Relaxed structures from a DFT study of Br on Ge's site in GeSi (F-43m)

They can include metastable forms and reference structures, such as a clean host or a free molecule. Learned potentials proposed many of the starting structures, and made any amorphous part.

A periodic cell (BrGe26Si27, atomic moments summing to 0.4 μB), relaxed in r2SCAN with forces of up to 0.18 eV/Å left:
54
Lattice="-8.3202 0 8.3202 0 8.3202 8.3202 -8.3202 8.3202 0" pbc="T T T"
Ge -2.805 0.042 2.816
Ge -5.543 2.803 2.766
Ge -8.318 5.534 2.806
Si -4.147 4.185 4.157
Si -6.934 6.952 4.155
Si -9.693 9.734 4.169
Ge -5.49 0.04 5.505
Ge -8.294 2.788 5.54
Ge -11.082 5.543 5.544
Ge -5.541 5.563 5.541
Ge -8.315 8.33 5.547
Ge -2.751 2.81 5.553
Si -6.922 4.181 6.927
Si -9.7 6.942 6.926
Si -4.156 6.954 6.934
Si -12.454 9.734 6.932
Si -6.928 9.726 6.929
Si -9.684 12.528 6.942
Br -8.413 16.121 8.217
Ge -11.087 2.793 8.334
Ge -5.54 2.785 8.304
Ge -13.819 5.532 8.312
Ge -2.82 5.526 8.325
Ge -8.311 5.557 8.314
Ge -11.077 8.331 8.312
Ge -5.543 8.336 8.317
Ge -8.31 11.114 8.315
Si -9.697 4.183 9.705
Si -6.924 6.947 9.7
Si -12.469 6.952 9.693
Si -9.696 9.728 9.699
Si -4.163 9.73 9.705
Si -12.497 12.468 9.712
Si -6.932 12.516 9.695
Si -15.188 9.815 9.752
Si -9.924 15.102 9.917
Ge -8.32 2.784 11.083
Ge -11.082 5.565 11.087
Ge -5.544 5.552 11.086
Ge -13.876 8.32 11.07
Ge -8.308 8.335 11.082
Ge -11.091 11.089 11.092
Si -9.688 6.954 12.472
Si -12.483 9.695 12.46
Si -6.92 9.726 12.466
Si -15.235 12.465 12.452
Si -9.704 12.469 12.489
Si -12.47 15.255 12.478
Ge -8.298 5.526 13.809
Ge -11.097 8.324 13.848
Ge -13.852 11.085 13.854
Si -15.027 15.101 15.03
Si -9.814 9.854 15.138
Si -12.459 12.469 15.241

A periodic cell (BrGe26Si27, charge -2, atomic moments summing to 0.4 μB), relaxed in r2SCAN with forces of up to 0.17 eV/Å left:
54
Lattice="-8.3202 0 8.3202 0 8.3202 8.3202 -8.3202 8.3202 0" pbc="T T T"
Ge -2.767 2.747 0.09
Ge -0.075 2.742 2.792
Ge -5.543 2.803 2.78
Ge -5.567 8.275 2.752
Si -6.948 6.933 4.141
Si -4.149 4.192 4.174
Si -9.745 9.696 4.192
Ge -8.23 2.758 5.549
Ge -13.799 8.3 5.501
Ge -5.517 11.006 5.546
Ge -5.534 5.589 5.557
Ge -8.326 8.306 5.559
Ge -2.726 8.27 5.589
Ge -11.075 11.124 5.568
Si -6.899 4.174 6.926
Si -9.705 6.905 6.935
Si -12.448 9.698 6.905
Si -4.119 6.929 6.971
Si -6.932 9.696 6.955
Si -9.674 12.528 6.967
Ge -5.519 2.753 8.252
Ge -8.305 5.526 8.334
Ge -11.078 8.305 8.318
Ge -5.534 8.306 8.347
Ge -8.304 11.094 8.335
Br -8.243 16.434 8.271
Ge -11.074 13.852 8.381
Si -9.715 4.172 9.737
Si -12.495 6.93 9.694
Si -6.907 6.907 9.732
Si -9.682 9.697 9.71
Si -12.479 12.407 9.721
Si -6.939 12.532 9.706
Si -4.168 9.702 9.76
Si -9.801 15.245 9.827
Si -14.567 10.434 10.392
Ge -11.083 5.583 11.107
Ge -8.291 8.304 11.106
Ge -11.093 11.01 11.121
Ge -13.864 13.789 11.096
Ge -8.355 13.854 11.106
Ge -11.149 16.614 11.167
Si -9.666 6.925 12.519
Si -12.461 9.584 12.495
Si -6.884 9.703 12.476
Si -15.235 12.388 12.464
Si -9.697 12.408 12.505
Si -12.476 15.179 12.493
Ge -16.583 13.83 13.868
Ge -11.074 13.796 13.887
Si -10.384 10.437 14.571
Si -15.119 15.202 15.141
Si -12.449 12.4 15.263
Ge -13.845 13.838 16.613

A periodic cell (BrGe26Si27, charge -3), relaxed in r2SCAN with forces of up to 0.16 eV/Å left:
54
Lattice="-8.3202 0 8.3202 0 8.3202 8.3202 -8.3202 8.3202 0" pbc="T T T"
Ge -5.597 8.3 2.748
Ge -2.794 0.279 2.79
Ge -5.603 2.861 2.781
Si -6.988 6.961 4.125
Si -4.176 4.24 4.158
Si -9.714 9.849 4.217
Ge -5.569 5.62 5.547
Ge -8.343 8.366 5.536
Ge -8.207 2.676 5.594
Ge -2.793 2.87 5.587
Ge -2.764 8.291 5.577
Si -12.499 9.683 6.837
Si -6.914 4.176 6.915
Si -9.718 6.946 6.905
Si -6.938 9.755 6.929
Si -4.144 6.952 6.967
Si -9.69 12.589 6.953
Ge -5.577 2.691 8.216
Ge -8.308 5.572 8.303
Ge -11.096 8.347 8.285
Ge -5.549 8.357 8.329
Ge -8.323 11.14 8.312
Br -8.323 16.396 8.325
Ge -11.136 2.851 8.353
Ge -11.125 13.848 8.357
Si -12.518 12.359 9.631
Si -9.73 4.229 9.707
Si -6.907 6.939 9.715
Si -12.517 6.978 9.671
Si -9.688 9.724 9.686
Si -4.227 9.837 9.702
Si -6.973 12.589 9.689
Si -14.581 10.461 10.39
Si -10.371 14.837 10.358
Ge -13.825 13.8 11.021
Ge -8.376 2.866 11.126
Ge -11.105 5.629 11.084
Ge -8.292 8.338 11.092
Ge -11.091 11.041 11.095
Ge -8.375 13.84 11.136
Si -12.213 15.111 12.209
Si -9.686 6.964 12.501
Si -12.477 9.63 12.47
Si -6.841 9.671 12.498
Si -9.634 12.338 12.545
Si -15.229 12.516 12.475
Ge -13.73 16.483 13.739
Ge -13.842 11.073 13.837
Ge -11.026 13.801 13.832
Ge -16.595 13.905 13.882
Si -10.395 10.446 14.556
Si -12.494 12.523 15.229
Si -15.219 15.338 15.207
Ge -13.898 13.909 16.591

A periodic cell (BrGe26Si27, charge +3), relaxed in HSE06:
54
Lattice="-8.3202 0 8.3202 0 8.3202 8.3202 -8.3202 8.3202 0" pbc="T T T"
Ge -2.804 2.809 0.043
Ge -5.519 5.52 0.074
Ge -2.796 0.044 2.798
Ge -5.536 2.754 2.781
Ge -0.045 2.805 2.805
Ge -8.24 5.517 2.805
Ge -2.78 5.513 2.785
Ge -5.514 8.245 2.809
Si -4.158 4.137 4.164
Si -6.931 6.938 4.213
Si -9.689 9.695 4.189
Ge -5.521 0.046 5.519
Ge -8.276 2.815 5.508
Ge -5.534 5.514 5.543
Ge -0.07 5.521 5.52
Ge -2.807 8.25 5.512
Ge -11.097 11.075 5.544
Ge -11.086 5.565 5.556
Ge -8.316 8.318 5.572
Ge -5.557 11.094 5.555
Si -6.945 4.191 6.946
Si -9.704 6.944 6.94
Si -4.204 6.942 6.937
Si -6.932 9.715 6.934
Si -9.702 12.439 6.939
Si -12.455 9.698 6.95
Br -8.3 0.155 8.28
Ge -5.512 2.812 8.279
Ge -2.801 5.52 8.252
Ge -8.32 5.564 8.319
Ge -11.074 8.319 8.325
Ge -5.569 8.319 8.317
Ge -8.32 11.069 8.322
Si -9.694 4.191 9.695
Si -12.432 6.937 9.71
Si -6.94 6.944 9.702
Si -9.709 9.713 9.707
Si -4.185 9.696 9.688
Si -6.933 12.434 9.705
Si -12.474 12.501 9.735
Si -15.067 9.878 9.89
Si -9.908 15.023 9.921
Ge -5.558 5.564 11.084
Ge -8.324 8.32 11.072
Ge -11.085 11.095 11.082
Si -9.706 6.941 12.435
Si -12.482 9.75 12.478
Si -6.949 9.699 12.453
Si -15.229 12.499 12.487
Si -9.738 12.503 12.471
Si -12.482 15.237 12.48
Si -9.887 9.884 15.063
Si -15.072 15.061 15.074
Si -12.49 12.501 15.226

A periodic cell (BrGe26Si27, charge +2, net moment 1 μB), relaxed in HSE06:
54
Lattice="-8.3202 0 8.3202 0 8.3202 8.3202 -8.3202 8.3202 0" pbc="T T T"
Ge -2.795 2.8 0.03
Ge -5.514 5.516 0.03
Ge -2.801 0.032 2.796
Ge -0.033 2.8 2.791
Ge -8.276 5.516 2.793
Ge -2.772 5.53 2.771
Ge -5.522 8.264 2.785
Si -4.152 4.149 4.152
Si -6.933 6.931 4.178
Si -9.695 9.699 4.17
Ge -5.511 0.033 5.505
Ge -8.275 2.8 5.511
Ge -5.534 5.528 5.534
Ge -0.031 5.515 5.509
Ge -11.082 5.554 5.545
Ge -8.311 8.317 5.55
Ge -2.785 8.265 5.522
Ge -11.089 11.083 5.537
Ge -5.549 11.089 5.545
Si -6.937 4.188 6.933
Si -9.701 6.944 6.924
Si -4.179 6.932 6.932
Si -12.457 9.699 6.931
Si -6.93 9.711 6.926
Si -9.699 12.461 6.928
Br -8.318 0.152 8.308
Ge -5.516 2.801 8.272
Ge -2.797 5.515 8.276
Ge -8.316 5.565 8.311
Ge -11.077 8.317 8.314
Ge -5.552 8.319 8.308
Ge -8.314 11.082 8.312
Si -9.693 4.186 9.69
Si -12.45 6.933 9.693
Si -6.929 6.944 9.695
Si -9.7 9.71 9.695
Si -4.174 9.701 9.693
Si -12.479 12.484 9.717
Si -6.929 12.46 9.697
Si -15.098 9.877 9.848
Si -9.916 15.06 9.91
Ge -5.551 5.554 11.075
Ge -8.319 8.318 11.071
Ge -11.081 11.089 11.076
Ge -5.539 11.085 11.089
Si -9.694 6.934 12.447
Si -12.474 9.735 12.472
Si -6.935 9.7 12.451
Si -15.229 12.484 12.469
Si -9.722 12.485 12.473
Si -12.477 15.234 12.47
Si -15.037 15.061 15.031
Si -9.841 9.867 15.104
Si -12.474 12.485 15.225

A periodic cell (BrGe26Si27, charge +1), relaxed in HSE06:
54
Lattice="-8.3202 0 8.3202 0 8.3202 8.3202 -8.3202 8.3202 0" pbc="T T T"
Ge -2.779 2.777 0.048
Ge -5.515 5.512 0.018
Ge -0.022 2.785 2.8
Ge -8.304 5.513 2.803
Ge -2.771 5.531 2.783
Ge -11.117 8.326 2.809
Ge -5.524 8.272 2.796
Si -4.154 4.148 4.166
Si -6.939 6.924 4.178
Si -9.702 9.694 4.175
Ge -8.275 2.776 5.542
Ge -5.539 5.532 5.548
Ge -13.832 8.327 5.524
Ge -2.771 8.26 5.549
Ge -8.321 13.831 5.531
Ge -11.081 5.535 5.559
Ge -8.314 8.312 5.56
Ge -11.084 11.083 5.554
Ge -5.539 11.077 5.559
Si -6.93 4.177 6.947
Si -9.703 6.933 6.937
Si -12.464 9.695 6.937
Si -6.928 9.702 6.942
Si -9.697 12.472 6.944
Si -4.167 6.917 6.954
Br -8.314 0.072 8.328
Ge -5.519 2.787 8.295
Ge -8.313 5.556 8.327
Ge -11.081 8.313 8.326
Ge -5.546 8.31 8.326
Ge -8.314 11.081 8.326
Ge -11.111 13.83 8.317
Si -9.692 4.177 9.712
Si -12.461 6.924 9.702
Si -6.924 6.933 9.717
Si -9.699 9.702 9.712
Si -4.167 9.694 9.719
Si -12.478 12.468 9.728
Si -6.932 12.473 9.708
Si -15.103 9.875 9.853
Si -9.907 15.085 9.906
Ge -8.314 8.31 11.094
Ge -11.082 11.077 11.101
Ge -5.544 11.085 11.098
Ge -13.865 13.857 11.096
Si -9.685 6.917 12.474
Si -12.465 9.704 12.495
Si -6.923 9.693 12.474
Si -15.233 12.468 12.483
Si -9.707 12.465 12.497
Si -12.473 15.23 12.488
Si -9.815 9.837 15.149
Si -15.051 15.085 15.057
Si -12.462 12.465 15.253

A periodic cell (BrGe26Si27, charge -1), relaxed in HSE06 with forces of up to 0.11 eV/Å left:
54
Lattice="-8.3202 0 8.3202 0 8.3202 8.3202 -8.3202 8.3202 0" pbc="T T T"
Ge -2.816 0.053 2.834
Ge -5.537 2.831 2.781
Ge -8.336 5.464 2.905
Si -6.942 7.023 4.097
Si -4.153 4.251 4.167
Si -9.694 9.774 4.161
Ge -5.486 0.053 5.505
Ge -5.519 5.686 5.524
Ge -8.325 8.351 5.538
Ge -2.768 2.834 5.554
Ge -11.074 5.53 5.566
Ge -8.283 2.767 5.658
Si -6.883 4.274 6.897
Si -9.706 6.968 6.936
Si -4.087 7.023 6.943
Si -6.917 9.73 6.928
Si -12.48 9.773 6.948
Si -9.684 12.528 6.955
Ge -5.636 2.777 8.304
Ge -13.736 5.462 8.305
Ge -2.885 5.478 8.347
Ge -8.312 5.581 8.329
Ge -11.103 8.35 8.317
Ge -5.523 8.35 8.332
Ge -8.316 11.098 8.324
Ge -10.981 2.763 8.357
Br -8.265 15.383 8.374
Si -15.662 9.738 9.301
Si -12.546 7.025 9.7
Si -6.92 6.972 9.719
Si -9.712 9.729 9.725
Si -4.146 9.767 9.709
Si -12.544 12.403 9.731
Si -6.943 12.516 9.698
Si -9.744 4.273 9.757
Si -9.988 14.994 10.005
Ge -14.063 8.488 10.9
Ge -8.336 2.781 11.006
Ge -5.551 5.538 11.09
Ge -11.117 5.686 11.12
Ge -8.306 8.35 11.117
Ge -11.126 11.052 11.141
Si -15.229 12.405 12.418
Si -12.48 9.584 12.481
Si -6.93 9.768 12.494
Si -12.471 15.237 12.489
Si -9.697 7.022 12.551
Si -9.712 12.392 12.568
Ge -8.292 5.481 13.755
Ge -13.819 11.052 13.835
Ge -10.894 8.484 14.065
Si -14.955 14.994 14.973
Si -12.391 12.39 15.249
Si -9.276 9.714 15.682

A periodic cell (BrGe26Si27, charge -2, net moment 1 μB), relaxed in HSE06 with forces of up to 0.10 eV/Å left:
54
Lattice="-8.3202 0 8.3202 0 8.3202 8.3202 -8.3202 8.3202 0" pbc="T T T"
Ge -2.808 0.068 2.825
Ge -5.542 2.835 2.776
Ge -8.339 5.471 2.909
Si -6.932 7.025 4.095
Si -4.154 4.25 4.166
Si -9.688 9.788 4.154
Ge -5.494 0.068 5.514
Ge -5.522 5.678 5.533
Ge -8.324 8.354 5.534
Ge -2.762 2.842 5.561
Ge -11.078 5.535 5.562
Ge -8.316 2.756 5.675
Si -6.888 4.252 6.904
Si -9.705 6.971 6.936
Si -4.084 7.031 6.937
Si -6.92 9.737 6.931
Si -12.486 9.788 6.955
Si -9.683 12.552 6.955
Ge -10.965 2.753 8.323
Ge -5.653 2.761 8.339
Ge -13.731 5.468 8.304
Ge -2.891 5.481 8.349
Ge -8.311 5.577 8.329
Ge -11.106 8.353 8.318
Ge -5.521 8.356 8.335
Ge -8.314 11.117 8.327
Br -8.297 15.313 8.342
Si -15.654 9.656 9.306
Si -12.546 7.025 9.711
Si -6.918 6.973 9.721
Si -9.709 9.736 9.721
Si -4.138 9.783 9.702
Si -12.546 12.402 9.721
Si -6.939 12.543 9.702
Si -9.738 4.252 9.752
Si -10.002 14.997 10.019
Ge -14.055 8.512 10.906
Ge -8.304 2.763 10.988
Ge -11.107 5.678 11.119
Ge -8.303 8.356 11.12
Ge -11.126 11.056 11.142
Ge -13.865 13.858 11.096
Si -15.24 12.403 12.414
Si -12.477 9.579 12.484
Si -6.936 9.784 12.503
Si -12.471 15.258 12.49
Si -9.702 7.03 12.555
Si -9.704 12.394 12.57
Ge -8.288 5.484 13.748
Ge -13.819 11.056 13.835
Ge -10.899 8.516 14.061
Si -14.94 14.996 14.959
Si -12.391 12.393 15.257
Si -9.285 9.642 15.675

A periodic cell (BrGe26Si27, net moment 1 μB), relaxed in HSE06:
54
Lattice="-8.3202 0 8.3202 0 8.3202 8.3202 -8.3202 8.3202 0" pbc="T T T"
Ge -2.767 2.762 0.006
Br -7.991 7.934 0.316
Ge -0.021 2.779 2.774
Ge -8.331 5.512 2.818
Ge -2.772 5.546 2.774
Ge -5.498 8.313 2.822
Si -4.164 4.168 4.157
Si -6.942 6.942 4.162
Si -9.715 9.708 4.163
Ge -5.524 0.023 5.503
Ge -2.773 2.78 5.545
Ge -5.549 5.548 5.547
Ge -8.324 8.322 5.549
Ge -2.755 8.312 5.567
Ge -5.541 11.083 5.551
Si -6.943 4.172 6.927
Si -9.711 6.937 6.929
Si -4.164 6.94 6.936
Si -12.474 9.709 6.926
Si -6.938 9.714 6.935
Si -9.706 12.496 6.936
Ge -5.544 2.783 8.295
Ge -13.817 5.507 8.315
Ge -2.804 5.529 8.32
Ge -8.322 5.551 8.319
Ge -11.091 8.322 8.317
Ge -5.554 8.318 8.32
Ge -8.323 11.1 8.319
Si -9.712 4.171 9.7
Si -12.476 6.941 9.701
Si -6.934 6.936 9.707
Si -9.706 9.715 9.704
Si -4.176 9.72 9.701
Si -12.492 12.467 9.716
Si -6.945 12.507 9.697
Si -15.099 9.845 9.853
Si -9.907 15.106 9.903
Ge -5.554 5.538 11.09
Ge -8.322 8.318 11.088
Ge -2.82 8.34 11.118
Ge -11.091 11.085 11.1
Ge -5.558 11.108 11.085
Si -9.704 6.941 12.479
Si -12.454 9.706 12.507
Si -6.943 9.721 12.467
Si -15.247 12.466 12.473
Si -9.707 12.46 12.504
Si -12.485 15.242 12.479
Ge -8.32 5.532 13.841
Ge -8.32 11.083 13.875
Ge -11.091 13.856 13.869
Si -15.048 15.104 15.06
Si -9.745 9.769 15.221
Si -12.454 12.457 15.254

A periodic cell (BrGe26Si27, charge -3), relaxed in HSE06 with forces of up to 0.13 eV/Å left:
54
Lattice="-8.3202 0 8.3202 0 8.3202 8.3202 -8.3202 8.3202 0" pbc="T T T"
Ge -2.663 2.684 0.046
Ge -0.042 2.68 2.666
Ge -5.567 2.874 2.756
Ge -8.371 5.57 2.811
Si -6.948 7.035 4.096
Si -4.174 4.265 4.173
Si -9.778 9.738 4.151
Ge -5.546 5.693 5.543
Ge -8.345 8.369 5.536
Ge -5.578 0.265 5.581
Ge -2.758 2.879 5.571
Ge -11.104 5.517 5.592
Ge -8.388 2.808 5.673
Si -6.918 4.263 6.918
Si -9.726 6.978 6.933
Si -4.096 7.033 6.946
Si -6.931 9.742 6.935
Si -9.677 12.594 6.947
Si -12.484 9.878 6.995
Br -8.12 15.247 8.105
Ge -13.711 5.475 8.285
Ge -8.342 5.588 8.342
Ge -11.116 8.381 8.314
Ge -5.534 8.364 8.347
Ge -8.318 11.146 8.318
Ge -5.672 2.808 8.394
Ge -2.81 5.567 8.371
Si -15.661 9.596 9.307
Si -12.548 7.039 9.704
Si -6.934 6.975 9.729
Si -9.716 9.771 9.717
Si -12.517 12.487 9.711
Si -6.944 12.593 9.678
Si -9.749 4.221 9.753
Si -4.146 9.734 9.777
Si -9.814 15.299 9.813
Ge -14.046 8.524 10.921
Ge -5.597 5.513 11.109
Ge -11.113 5.673 11.11
Ge -8.316 8.379 11.117
Ge -11.132 11.103 11.136
Ge -11.229 16.556 11.236
Si -15.298 12.338 12.369
Si -9.709 7.037 12.547
Si -12.477 9.609 12.485
Si -6.993 9.873 12.483
Si -9.707 12.488 12.516
Si -12.719 15.158 12.716
Ge -8.283 5.474 13.709
Ge -13.831 11.07 13.841
Ge -10.921 8.521 14.049
Si -14.591 14.784 14.587
Si -12.36 12.343 15.304
Si -9.306 9.596 15.668

A periodic cell (BrGe26Si27, charge +1, net moment 2 μB), relaxed in HSE06 with forces of up to 0.14 eV/Å left:
54
Lattice="-8.3202 0 8.3202 0 8.3202 8.3202 -8.3202 8.3202 0" pbc="T T T"
Ge -2.773 2.796 0.058
Ge -5.497 5.509 0.051
Ge -5.525 2.761 2.794
Ge -8.274 5.512 2.818
Ge -2.766 5.543 2.793
Ge -11.093 8.339 2.812
Ge -5.536 8.294 2.784
Ge -8.323 11.112 2.797
Si -4.144 4.157 4.176
Si -6.922 6.944 4.184
Si -9.681 9.711 4.183
Ge -13.827 8.34 5.547
Ge -2.799 8.29 5.522
Ge -8.33 13.835 5.527
Ge -8.267 2.791 5.55
Ge -11.078 5.539 5.56
Ge -5.529 5.544 5.553
Ge -8.309 8.315 5.567
Ge -11.077 11.088 5.561
Ge -5.54 11.081 5.551
Si -9.697 6.934 6.941
Si -6.922 9.711 6.942
Si -6.915 4.187 6.954
Si -4.162 6.941 6.953
Si -12.453 9.711 6.956
Si -9.686 12.476 6.952
Br -0.189 7.994 8.164
Ge -5.519 2.794 8.311
Ge -2.798 5.508 8.307
Ge -8.309 5.557 8.33
Ge -11.071 8.315 8.331
Ge -5.549 8.315 8.332
Ge -8.31 11.078 8.331
Si -9.683 4.188 9.726
Si -12.454 6.944 9.719
Si -6.92 6.932 9.721
Si -9.698 9.71 9.72
Si -4.16 9.694 9.717
Si -12.48 12.475 9.723
Si -6.922 12.456 9.719
Si -15.106 9.87 9.846
Si -9.859 15.081 9.875
Ge -8.307 8.316 11.093
Ge -11.091 11.08 11.1
Ge -13.861 13.857 11.102
Si -9.687 6.942 12.48
Si -12.484 9.705 12.478
Si -6.922 9.695 12.482
Si -15.24 12.475 12.485
Si -9.709 12.466 12.494
Si -12.47 15.243 12.49
Si -9.884 9.892 15.085
Si -15.069 15.076 15.106
Si -12.464 12.467 15.251

A periodic cell (BrGe26Si27, charge +1), relaxed in HSE06:
54
Lattice="-8.3202 0 8.3202 0 8.3202 8.3202 -8.3202 8.3202 0" pbc="T T T"
Ge -2.784 2.778 0.043
Ge -5.515 5.516 0.022
Ge -2.799 0.014 2.81
Ge -0.022 2.78 2.801
Ge -8.301 5.517 2.805
Ge -2.768 5.527 2.784
Ge -5.522 8.257 2.798
Si -4.154 4.146 4.166
Si -6.939 6.921 4.186
Si -9.702 9.695 4.181
Ge -5.51 0.014 5.521
Ge -8.28 2.774 5.538
Ge -2.772 8.256 5.548
Ge -8.32 13.839 5.533
Ge -11.082 5.532 5.557
Ge -5.536 5.527 5.552
Ge -8.315 8.311 5.564
Ge -11.081 11.089 5.558
Ge -5.54 11.075 5.557
Si -6.93 4.17 6.946
Si -9.702 6.926 6.937
Si -12.457 9.694 6.937
Si -6.929 9.704 6.942
Si -9.693 12.481 6.946
Si -4.17 6.918 6.955
Br -8.354 0.106 8.293
Ge -5.517 2.781 8.293
Ge -8.312 5.548 8.327
Ge -11.075 8.311 8.325
Ge -5.553 8.309 8.327
Ge -8.315 11.085 8.326
Ge -11.109 13.836 8.317
Si -9.692 4.171 9.711
Si -12.454 6.922 9.702
Si -6.923 6.925 9.718
Si -9.698 9.704 9.712
Si -4.172 9.695 9.716
Si -12.478 12.466 9.724
Si -6.934 12.478 9.707
Si -15.079 9.885 9.875
Si -9.91 15.086 9.913
Ge -8.313 8.308 11.089
Ge -11.084 11.075 11.1
Ge -5.546 11.09 11.094
Ge -13.864 13.851 11.098
Si -9.685 6.918 12.471
Si -12.465 9.697 12.495
Si -6.924 9.695 12.469
Si -15.238 12.466 12.484
Si -9.705 12.463 12.494
Si -12.473 15.23 12.487
Si -15.044 15.088 15.057
Si -9.811 9.83 15.155
Si -12.466 12.466 15.255

A periodic cell (BrGe26Si27, net moment 3 μB), relaxed in HSE06:
54
Lattice="-8.3202 0 8.3202 0 8.3202 8.3202 -8.3202 8.3202 0" pbc="T T T"
Ge -2.812 0.052 2.817
Ge -5.55 2.812 2.763
Ge -8.318 5.51 2.83
Si -4.155 4.194 4.159
Si -6.939 6.964 4.153
Si -9.698 9.739 4.175
Ge -5.494 0.053 5.501
Ge -11.085 5.537 5.548
Ge -5.54 5.579 5.542
Ge -8.296 2.785 5.556
Ge -2.755 2.817 5.555
Ge -8.321 8.332 5.55
Si -6.926 4.196 6.927
Si -9.708 6.947 6.927
Si -4.151 6.965 6.938
Si -12.455 9.742 6.934
Si -6.926 9.724 6.928
Si -9.68 12.521 6.953
Ge -11.081 2.789 8.338
Ge -5.547 2.793 8.298
Ge -13.807 5.511 8.318
Ge -2.82 5.519 8.321
Ge -8.315 5.567 8.318
Ge -11.085 8.333 8.315
Ge -5.546 8.333 8.323
Ge -8.315 11.097 8.318
Br -8.306 15.923 8.335
Si -9.706 4.197 9.707
Si -6.924 6.947 9.71
Si -12.48 6.962 9.696
Si -9.705 9.726 9.708
Si -4.171 9.737 9.703
Si -15.21 9.82 9.74
Si -12.496 12.462 9.707
Si -6.948 12.515 9.688
Si -9.918 15.095 9.925
Ge -8.335 2.792 11.084
Ge -11.09 5.578 11.094
Ge -13.884 8.34 11.068
Ge -8.311 8.334 11.087
Ge -11.102 11.081 11.103
Ge -13.865 13.859 11.088
Si -9.694 6.965 12.483
Si -12.479 9.684 12.477
Si -6.93 9.737 12.463
Si -15.247 12.463 12.458
Si -9.706 12.455 12.502
Si -12.475 15.255 12.479
Ge -8.311 5.521 13.815
Ge -11.069 8.344 13.885
Ge -13.852 11.083 13.854
Si -15.026 15.098 15.037
Si -9.741 9.813 15.217
Si -12.453 12.458 15.249

A periodic cell (BrGe26Si27, charge +3), relaxed in DD-RSH-CAM:
54
Lattice="-8.3202 0 8.3202 0 8.3202 8.3202 -8.3202 8.3202 0" pbc="T T T"
Ge -2.803 2.808 0.044
Ge -5.521 5.522 0.077
Ge -2.792 0.044 2.794
Ge -5.535 2.751 2.782
Ge -0.047 2.804 2.804
Ge -8.238 5.519 2.803
Ge -2.78 5.51 2.786
Ge -5.514 8.24 2.809
Si -4.157 4.135 4.164
Si -6.931 6.937 4.216
Si -9.689 9.694 4.19
Ge -5.523 0.045 5.522
Ge -8.276 2.814 5.509
Ge -5.533 5.511 5.543
Ge -0.072 5.522 5.522
Ge -2.807 8.246 5.513
Ge -11.097 11.072 5.544
Ge -11.086 5.565 5.556
Ge -8.315 8.318 5.573
Ge -5.557 11.095 5.555
Si -6.946 4.191 6.947
Si -9.704 6.945 6.94
Si -4.206 6.941 6.937
Si -6.932 9.716 6.934
Si -9.703 12.437 6.938
Si -12.457 9.697 6.951
Ge -2.798 5.522 8.25
Br -8.298 0.165 8.278
Ge -5.513 2.811 8.279
Ge -8.32 5.566 8.319
Ge -11.074 8.319 8.325
Ge -5.57 8.319 8.317
Ge -8.32 11.07 8.322
Si -9.693 4.192 9.694
Si -12.43 6.937 9.71
Si -6.94 6.946 9.702
Si -9.709 9.715 9.707
Si -4.184 9.695 9.688
Si -6.932 12.432 9.707
Si -12.474 12.503 9.734
Si -15.069 9.874 9.888
Si -9.899 15.03 9.911
Ge -5.559 5.564 11.084
Ge -8.325 8.32 11.071
Ge -11.085 11.096 11.082
Si -9.706 6.94 12.433
Si -12.482 9.749 12.477
Si -6.95 9.698 12.454
Si -15.231 12.5 12.488
Si -9.737 12.504 12.47
Si -12.481 15.238 12.478
Si -9.885 9.881 15.065
Si -15.079 15.067 15.082
Si -12.491 12.502 15.228

A periodic cell (BrGe26Si27, charge +2, net moment 1 μB), relaxed in DD-RSH-CAM:
54
Lattice="-8.3202 0 8.3202 0 8.3202 8.3202 -8.3202 8.3202 0" pbc="T T T"
Ge -2.794 2.805 0.034
Ge -5.515 5.518 0.036
Ge -2.796 0.029 2.791
Ge -0.035 2.802 2.789
Ge -8.268 5.517 2.792
Ge -2.774 5.524 2.772
Ge -5.52 8.256 2.785
Si -4.153 4.143 4.154
Si -6.933 6.931 4.185
Si -9.695 9.697 4.169
Ge -5.518 0.029 5.511
Ge -8.274 2.802 5.512
Ge -5.533 5.525 5.534
Ge -0.036 5.517 5.512
Ge -11.081 5.554 5.544
Ge -2.785 8.255 5.518
Ge -11.089 11.079 5.536
Ge -5.548 11.09 5.543
Ge -8.312 8.319 5.552
Si -6.938 4.191 6.934
Si -9.703 6.945 6.924
Si -4.185 6.933 6.933
Si -12.458 9.698 6.93
Si -6.929 9.712 6.926
Si -9.7 12.455 6.926
Br -8.321 0.162 8.31
Ge -5.516 2.803 8.27
Ge -2.794 5.518 8.268
Ge -8.315 5.571 8.31
Ge -11.076 8.32 8.314
Ge -5.555 8.321 8.308
Ge -8.314 11.083 8.312
Si -9.69 4.193 9.689
Si -12.442 6.931 9.693
Si -6.929 6.946 9.697
Si -9.7 9.713 9.696
Si -4.173 9.7 9.691
Si -12.476 12.486 9.715
Si -6.927 12.454 9.698
Si -15.093 9.878 9.853
Si -9.9 15.061 9.896
Ge -5.553 5.553 11.074
Ge -8.319 8.321 11.071
Ge -11.083 11.09 11.077
Ge -5.536 11.081 11.089
Si -9.693 6.93 12.44
Si -12.474 9.73 12.472
Si -6.934 9.699 12.452
Si -15.231 12.484 12.47
Si -9.721 12.486 12.47
Si -12.479 15.233 12.47
Si -9.85 9.869 15.099
Si -15.055 15.065 15.05
Si -12.476 12.487 15.225
